Simulation summary

Calculations on the Ta-Pt-Al compound TaPtAl2 (No. 139) with DFT-LDA yield a DOS near EF (about ±0.2 eV) of 0.574 states/eV per atom and a mean Fermi speed of 3.563 10⁵ m/s.
With PW91, we obtain for the Mo-Ti-Al compound MoTi2Al (No. 225) a DOS near EF (about ±0.2 eV) of 0.708 states/eV per atom and a mean Fermi speed of 3.173 10⁵ m/s.
Calculations on Ga2AlN3 (I-4m2) with HSE06@PBE yield a computed Eg^dir of 3.767 eV. In the lab, Ga2AlN3 (alloy, P63mc) shows a band gap of 4.09 eV (film, photoluminescence peak).
With DFT-LDA, we obtain for Ge2Sb2Te5 (Cm) a V/N of 30 Å3/atom.
Calculations on disodium oxide (Na2O) (No. 224) with PET-OMat-S (machine-learned potential) (remark: without LO-TO splitting) yield a top zone-centre optical mode of 419 1/cm.
Calculations on Bi4S3Te3 (No. 12) with DFT-LDA (remark: doubtful: it includes the strain energy of another functional's geometry) yield a ΔHf of -0.2 eV/atom.
With DFT-LDA, we obtain for rock-salt erbium antimonide (No. 225) (-1% (111) biaxial strain) a magnetization M of 1.3 μB per atom.
With r2SCAN meta-GGA, we obtain for Cr4ZnSiC2 (No. 187) (-0.8% (0001) biaxial strain) a DOS near EF (about ±0.2 eV) of 0.586 states/eV per atom.
Calculations on Ga6BSi2 (P-62m) with r2SCAN meta-GGA yield a ΔHf of 0.4 eV/atom.
Calculations on Zr3N2O3 (No. 36) with mBJ yield a computed Eg of 3.5 eV.
Calculations on Al2SiO5 (No. 58) (under uniaxial strain of +3% in the [001] direction) with MACE-MPA-0+D3(BJ) (machine-learned potential) yield an energy relative to the unstrained structure of 7.834 meV atom⁻¹ and a longitudinal stress in uniaxial tension (+) or compression (−) of 7.660 GPa.
Calculations on indium gallium aluminum antimonide (InGa2AlSb4) (No. 160) with DFT (PBEsol) yield a ΔHf of -0.1 eV/atom.
Calculations on SnSi2O6 (No. 21) (-1.5% (100) biaxial strain) with DFT (PBE) (remark: doubtful) yield a harmonic average of the effective mass of holes over crystal directions of 2.812 m₀.
Calculations on calcium copper silicide (CaCu2Si2) (No. 139) (P = 6 GPa) with rSCAN yield a DOS near EF (about ±0.2 eV) of 0.276 states/eV per atom.
Calculations on A-type lutetium(III) oxide (No. 164) (-0.75% (0001) biaxial strain) with PW91 yield a computed Eg^dir of 3.951 eV. Experimentally, unstrained Lu2O3 (Ia-3) has a band gap of 5.5 eV.
With DFT (PBE), we obtain for the Ag-Bi compound AgBi3 (No. 65) a DOS near EF (about ±0.2 eV) of 0.553 states/eV per atom and a mean Fermi speed of 7.711 10⁵ m/s.
Calculations on rutile SnO2 (P42/mnm) (+3% biaxial strain in the (001) plane) with DFT (PBE) (remark: without LO-TO splitting) yield a top zone-centre optical mode of 637 1/cm. Experiment gives unstrained SnO2 (rutile, P42/mnm) a highest zone-centre phonon of 776 cm⁻¹ (single crystal, B2g, Raman).
With LDA (VWN), we obtain for cubic strontium hafnate (No. 221) a computed Eg^dir of 3.819 eV. Measurements on SrHfO3 (Pnma) find a band gap of 6.1 eV (film, spectroscopic ellipsometry).
With MACE-MPA-0+D3(BJ) (machine-learned potential), we obtain for indium aluminum phosphide (InAl5P6) (No. 156) a ΔHf of -0.5 eV/atom.
Calculations on In2AlGaS6 (Cm) with MACE-MPA-0+D3(BJ) (machine-learned potential) (remark: without LO-TO splitting) yield a top zone-centre optical mode of 365 1/cm.
Calculations on VMoN2 (P3m1) with DFT (PBE) yield a computed Eg of 0.0 eV.
Calculations on SnSiC2 (P63mc) (-0.5% uniaxial strain along [0001]) with GW (G₀W₀@PBE) yield a computed Eg^dir of 2.908 eV.
Calculations on In4TeSeS2 (No. 156) with PET-OMAD-S+D3(BJ) (machine-learned potential) yield a G_VRH of 13.12 GPa, a Hill Young's modulus EH of 34.96 GPa, an elastic constant C11 of 65.28 GPa, an elastic constant C12 of 27.82 GPa, an elastic constant C13 of 20.52 GPa and an elastic constant C33 of 49.89 GPa.
Calculations on Ge3N2O3 (No. 36) with r2SCAN meta-GGA yield a crystal density of 5.655 g/cm3, an average nearest-neighbour interatomic distance of 1.857 Å, an a-axis lattice constant of 3.516 Å, a unit-cell edge length b of 9.800 Å, a cell length c of 10.02 Å and a mean Ge-site bond distance (CN = 6) of 1.990 Å.